Simulation summary

At the r²SCAN level, orthorhombic Ag2BaSnTe4 (I222, no. 23) shows a net magnetization of 0.0 μB/atom.

At the r²SCAN level, orthorhombic TiCoH (Pmma, no. 51) shows a volume per atom of 10 Å³/atom.

At the GGA-PBE level, LiAlSn (P63mc) shows a ρ of 3.89 g/cc, a decomposition energy (negative if stable) of 46 meV atom⁻¹, a cohesion energy of 2.91 eV/atom and a N(EF) of 0.08 per eV per atom.

Measurements on ZrO2 (P21/c) find a volume of 11.74 Å³/atom (diffraction). At the GGA-PBE level, hexagonal ZrO2 (P6_3/mmc, no. 194) shows a volume per atom of 28 Å³/atom.